DFT results

tetragonal FePt2Ni9 (space group No. 123), (110) plane strained biaxially by +1% by DFT-PBEsol => ε⊥ (normal to the (110) plane) -0.709 %
monoclinic PdNi5Al6 (space group No. 12), (010) plane strained biaxially by +0.75% by SevenNet-l3i5 (machine-learned potential) => average volume per atom 12.5 Å³/atom
trigonal HfZr2O6 (space group No. 164), P = 4 GPa by DFT-PBEsol => average volume per atom 10.6 Å³/atom
Al2SeS, freestanding sheet by HSE06@PBE => calculated band gap Eg 2.84 eV
PbSc2B2O7 (space group R32), -2% uniaxial strain along [0001] by WC => calculated lowest direct bandgap 4.268 eV
trigonal CdZnSe2 (space group No. 156) by DFT (LDA) => calculated band gap Eg 0.48 eV; vs observed: CdZnSe2 (alloy, F-43m): band gap = 2.1 eV (experimental value quoted from Adachi's 2009 compilation)
cubic trihafnium tetranitride by DFT-PBE => effective mass of electrons 0.37 m_0
hexagonal Ti4CoAlN2 (space group No. 187), +1.5% [0001] uniaxial strain by WC => average volume per atom 12.3 Å³/atom
hexagonal TaNbCo4 (space group No. 187), (0001) plane strained biaxially by -2.4% by SevenNet-0 (machine-learned potential) => elastic strain energy 14.51 meV/atom, mean in-plane stress (negative in compression) -7.789 GPa
cubic Y3Co3As4 (space group No. 220) by DFT-PBE => magnetic moment 0.22 μB per atom
In3GaN2As2 (space group P-4m2), -2% biaxial strain in the (100) plane by DFT-PBEsol => unit cell dimension c 21.52 angstrom, theoretical density 6.300 g/cm3, average nearest-neighbour interatomic distance 2.254 angstrom, smallest first-neighbour distance of nitrogen 2.077 angstrom, d_max from N to its first coordination shell 2.223 angstrom, ε⊥ (normal to the (100) plane) 2.208 %
orthorhombic TiO2 (titania) (space group No. 62) by DFT-PBEsol => calculated band gap Eg 3.04 eV; vs observed: TiO2 (phase not stated): band gap = 3.1 eV (approximate)
gaspéite (nickel(II) carbonate), +1% [11-20] uniaxial strain by DFT-r2SCAN => magnetic moment 0.00 μB per atom
hexagonal CaCdAl (space group No. 189) by DFT-r2SCAN => density of states within about 0.2 eV of the Fermi energy 0.533 states/eV per atom
ScNbSe4 (space group P-6m2) by PBE+D3(BJ) => average volume per atom 22.1 Å³/atom
CoCl2 (cobalt dichloride), freestanding sheet, in-plane uniaxial ε = +0.5%, ⊥ shortest lattice translation by PBE+U => max. atomic spin moment ms 2.680 μ_B, elastic strain energy 0.036 meV/atom, uniaxial stress (tension positive) 0.178 N/m
Rb5AuSb2 (space group R-3m) by HSE06@PBE => calculated band gap Eg 1.19 eV
tetragonal WSe3 (tungsten triselenide) (space group No. 113), +1.6% biaxial strain parallel to (001), zero out-of-plane strain by PBE+D3(BJ) => average nearest-neighbour interatomic distance 2.310 angstrom, smallest first-neighbour distance of tungsten 2.267 angstrom, d_max from W to its first coordination shell 2.438 angstrom
calcite (calcium carbonate), P = 6 GPa by DFT-r2SCAN => average volume per atom 11.5 Å³/atom; vs observed: CaCO3 (R-3c) at ambient pressure: volume = 12.25 Å³/atom (295 K, diffraction)
Ti (space group Fm-3m) by EAM (force field) => average volume per atom 17.9 Å³/atom; vs observed: Ti (P63/mmc): volume = 17.64 Å³/atom (diffraction)
hexagonal TiSiC2 (space group No. 186) by MACE-MPA-0 (machine-learned potential) => average volume per atom 11.6 Å³/atom
HfTi5N6 (space group P-6m2) by MACE-MPA-0 (machine-learned potential) => lowest zone-centre optic mode frequency (negative when imaginary) 83.24 1/cm
tetragonal Li3Cl2F (space group No. 139) by PBE+D3(BJ) => calculated band gap Eg 6.23 eV
trigonal TiReS3Se (space group No. 156) by DFT (LDA) (remark: doubtful: it includes the strain energy of another functional's geometry) => formation energy -0.82 eV atom⁻¹
orthorhombic BaBr2 (space group Pnma), at 4 GPa by DFT (LDA) => calculated band gap Eg 3.74 eV
NiPd5Br2, freestanding sheet by DFT-PBE => WF 4.84 eV
trigonal Ga2AlN2P (space group No. 156) by DFT-PBE => density of states within about 0.4 eV of the Fermi energy 0.066 states/eV per atom
orthorhombic PtNiS2 (space group No. 47), (001) plane strained biaxially by +1.5% by DFT-PBE => elastic strain energy 3.579 meV/atom, mean in-plane stress (negative in compression) 2.180 GPa
Pb2SeTe (space group Pmn21) by DFT-r2SCAN (remark: doubtful) => reciprocal of the direction-averaged inverse hole effective mass 0.141 m_0
tetragonal BaLiTeF (space group No. 129) by DFT-PBEsol => compression modulus 39 GPa
rhombohedral BaSi2 (barium silicide) (space group No. 166) by DFT-PBEsol => average volume per atom 25.5 Å³/atom; vs observed: BaSi2 (P-3m1): volume = 25.20 Å³/atom (diffraction)
rhombohedral HfWCSi (space group No. 160), (0001) plane strained biaxially by +0.8% by DFT-r2SCAN => ε⊥ (normal to the (0001) plane) -0.835 %